Simulation summary

We ran PBE+D3 on rock-salt BaO [Fm-3m] (remark: of the electrons alone, at long wavelengths) and found that its refractive index is 2.05 and its birefringence is 0.000. In the lab, BaO (Fm-3m) shows a refractive index of 1.98 (at 589.3 nm, 293 K).
We ran r2SCAN+rVV10 on orthorhombic Ba3P3O10Cl [Pca21] and found that its formation energy is -3.0 eV/atom.
We ran r2SCAN's gap plus its shift to 300 K, by r2SCAN's harmonic phonons, and in part a learned potential's expansion of a structure that it relaxed and DFT didn't on tetragonal thorium oxide selenide (ThOSe) [P4/nmm] (geometry: r2SCAN) and found that its theoretical band gap is 1.1 eV. Measurements on it find a band gap of 1.65 eV (single crystal, single-crystal optical absorption).
When orthorhombic chromium monoarsenide (CrAs) [Pnma] is calculated with vdW-DF-cx, the isotropic shear modulus is 76.9 GPa, the isotropic Young's modulus is 183 GPa, the isotropic Poisson's ratio is 0.192, the elastic constant C11 is 194 GPa, the elastic constant C12 is 72.6 GPa and the elastic constant C13 is 65.2 GPa.
We ran r²SCAN on YNiSi3 [Cmmm] and found that its volume is 16 Å³/atom. Measurements on YNiSi3 (Amm2) find a volume of 16.59 Å³/atom (diffraction).
We ran HSE06+D3 on thortveitite-type dimanganese diphosphate (remark: D3 may have made this false) and found that its volume is 11 Å³/atom. Experimentally, it has a volume of 11.45 Å³/atom (diffraction).
We ran MS2 on γ-lithium aluminium oxide and found that its longitudinal speed of sound is 8.13 km/s, its transverse speed of sound is 4.50 km/s and its Debye temperature is 682 K. Experimentally, LiAlO2 (phase not stated) has a Debye temperature of 676 K (calorimetric, low-temperature heat capacity).
We ran HSEsol on C1b MnNiSb and found that its magnetic moment is 1.4 μB/atom. As measured, MnNiSb (F-43m) has a saturation moment per atom of 1.33 μB (C1_b half-Heusler).